First-principles data

At the HSE03 level, the neutral v_Al defect (site 1 of 4) in monoclinic Al6ZnSiN8 (Pm) (32-atom cell) shows a calculated largest gap near E_F of 2.485 eV, a calculated HOMO-LUMO gap of 0.911 eV, a M_tot per cell of 3 Bohr magnetons and a maximum local spin moment of 0.582 Bohr magnetons.
According to HSE06, the Cd_In defect in a sheet of GaInSe2 (1 in 9) has a calculated largest gap near E_F of 1.203 eV, a calculated HOMO-LUMO gap of 0.511 eV and a maximum local spin moment of 0.142 Bohr magnetons.
According to HSEsol, a neutral Zn vacancy in MgZnO2 (P3m1) (36-atom cell) has a calculated largest gap near E_F of 2.770 eV, a calculated HOMO-LUMO gap of 0.061 eV, a M_tot per cell of 2 Bohr magnetons and a maximum local spin moment of 0.344 Bohr magnetons. Measurements on MgZnO2 (alloy, P63mc) find a band gap of 4.5 eV (film).
According to HSE06, the Ba_Y defect in rhombohedral YLaO3 (R32) (1 in 6) has a calculated largest gap near E_F of 5.179 eV, a calculated HOMO-LUMO gap of 0.000 eV, a M_tot per cell of 1 Bohr magnetons and a maximum local spin moment of 0.165 Bohr magnetons.
According to PBEsol0, monoclinic CuP2 (P2_1/c) has a calculated largest gap near E_F of 2.197 eV and a calculated HOMO-LUMO gap of 2.197 eV. In the lab, it shows a band gap of 1.55 eV (optical absorption edge at room temperature).
At the PBEsol level, the Co_Ag defect in chalcopyrite AlAgS2 (I-42d) (1 in 8) shows a calculated largest gap near E_F of 0.436 eV and a calculated HOMO-LUMO gap of 0.000 eV. As measured, undoped AlAgS2 (I-42d) has a band gap of 3.13 eV (single crystal, room-temperature gap).
At the LDA level, the neutral Cs_i defect in cubic Cs2GeCl6 (Fm-3m) (36-atom cell) shows a calculated largest gap near E_F of 2.255 eV and a calculated HOMO-LUMO gap of 0.000 eV.
According to HSE06@PBE, monoclinic NbYO4 (P2_1) has a calculated largest gap near E_F of 4.819 eV and a calculated HOMO-LUMO gap of 4.819 eV. In the lab, NbYO4 (C2/c) shows a band gap of 4.1 eV.
At the HSE06 level, the neutral v_O defect (site 8 of 8) in monoclinic Ti2ZrHfO8 (Pm) (24-atom cell) shows a calculated largest gap near E_F of 3.598 eV and a calculated HOMO-LUMO gap of 1.127 eV.
At the HSE06 level, hexagonal CdNaP (P6_3mc) shows a calculated largest gap near E_F of 0.898 eV and a calculated HOMO-LUMO gap of 0.898 eV.